Computed values

Q: What does r²SCAN give for the (001) surface of HfZrCoAs in P21/m?
A: The surface energy is 1.86 J/m².

Task: estimate the r²SCAN result for the (1 1 -1) BaRu3O9 surface in P21/m.
Answer: surface energy 0.69 J/m²

Q: What does DD-r2SCANH with spin-orbit coupling give for AgMg2GaS4 in I-42m?
A: The calculated band gap is 4.03 eV.

Q: What does DD-RSH-CAM with spin-orbit coupling give for CdSb2S4 in C2/m?
A: The calculated excess of the least direct gap over the band gap by DD-RSH-CAM is 0.22 eV.

Q: What does r²SCAN give for La16MnO16Se3S8 in Fmm2 (remark: the magnetic order is undecided)?
A: The largest atomic moment is 3.91 μB, the magnetisation is 0.06 T and the lead of parallel spins over the best other order is 0.0 meV per magnetic atom.

Task: estimate the G0W0 from r2SCAN result for B1 MgO (start: r²SCAN).
Answer: least direct gap by G0W0 from r2SCAN 8.12 eV and excess of the least direct gap over the band gap by G0W0 from r2SCAN 0.00 eV
Measurements on MgO (Fm-3m) find a band gap of 7.8 eV.

Q: What does r²SCAN give for the (10-10) surface of Sc3GeN2 in P63/mmc?
A: The surface energy is 1.38 J/m².

Task: estimate the r²SCAN result for Sc5BS4 in I4/m.
Answer: elongation of the equilibrium shape 1, flatness of the equilibrium shape 1.054, share of the equilibrium shape on its main form of face 40 %, mean surface energy of the equilibrium shape 0.83 J/m², formation energy of a 5 nm particle -1.742 eV per atom and sphericity of the equilibrium shape 0.84

Task: estimate the RPBE result for the (0 0 1) Pt6Cu5In surface in P2/m.
Answer: adsorption energy of O by RPBE 1.243 eV, adsorption energy of OOH by RPBE 3.87 eV and adsorption energy of O less that of OOH by RPBE -2.63 eV

Q: What does HSE06+MBD-FI (on r2SCAN+rVV10's structures) give for tetradymite-type Sb2Te2Se (scheme: MBD-FI, parts: layers)?
A: The exfoliation energy in HSE06+MBD-FI is 16.0 meV/Å².

Task: estimate the r2SCAN+rVV10 result for InGaN2 in Pna21.
Answer: shear modulus 79 GPa and Young's modulus 206 GPa

Task: estimate the r²SCAN result for MgZr3C2 in P63/mmc.
Answer: density 5.18 g/cm³, energy above competing phases 21 meV/atom, cohesive energy 6.38 eV/atom and states at Fermi level 0.48 per eV per atom